With r2SCAN+U+rVV10, we obtain for CrOCl (Pmmn) a volume per atom of 15.8 Å³/atom.
With optB86b-vdW, we obtain for BiTaBr6 (P-6m2) a volume per atom of 44.8 Å³/atom.
Calculations on Pt3Ga2Al4 (P4/mbm) with DFT (r2SCAN) yield a volume per atom of 16.9 Å³/atom.
With r2SCAN+rVV10, we obtain for PbZrSi2O8 (C2/m) a volume per atom of 11.2 Å³/atom.
With DFT (r2SCAN), we obtain for C15 LaIr2 a volume per atom of 19.0 Å³/atom. When it is measured, the volume is 18.92 Å³/atom (diffraction).
Calculations on monoclinic ScOF (P21/c) with r2SCAN+rVV10 yield a volume per atom of 11.3 Å³/atom. Experimentally, it has a volume of 11.46 Å³/atom (diffraction).
Calculations on MgMoO4·H2O (C2/c) with DFT (r2SCAN) yield a volume per atom of 11.9 Å³/atom. When MgMoH2O5 (P-1) is measured, the volume is 11.79 Å³/atom (diffraction).
Calculations on HfZrSe (P4/nmm) with r2SCAN+rVV10 yield a volume per atom of 20.8 Å³/atom.
With DFT (r2SCAN), we obtain for Pt2GaPb2 (P-3m1) a volume per atom of 23.2 Å³/atom.
With DFT (PBE), we obtain for Th2Ga (I4/mcm) a volume per atom of 27.8 Å³/atom. Experiment gives it a volume of 27.75 Å³/atom (diffraction).
Calculations on cubic ThO2 with DFT (r2SCAN) yield a volume per atom of 14.7 Å³/atom. As measured, it has a volume of 14.63 Å³/atom (diffraction).
With r2SCAN+rVV10, we obtain for CaCd4Cl10 (R-3m) a volume per atom of 25.2 Å³/atom.
With DFT (r2SCAN), we obtain for Nb2Pb2C (P-3m1) a volume per atom of 20.6 Å³/atom.
Calculations on Ta2GaC MAX phase (P63/mmc) with DFT (r2SCAN) yield a volume per atom of 14.2 Å³/atom.
With DFT (r2SCAN), we obtain for RbPd2S2 (I4/mmm) a volume per atom of 22.4 Å³/atom.
With r2SCAN+rVV10, we obtain for YNiSb (F-43m) a volume per atom of 20.9 Å³/atom. In the lab, YNiSb (F-43m) shows a volume of 20.96 Å³/atom (diffraction).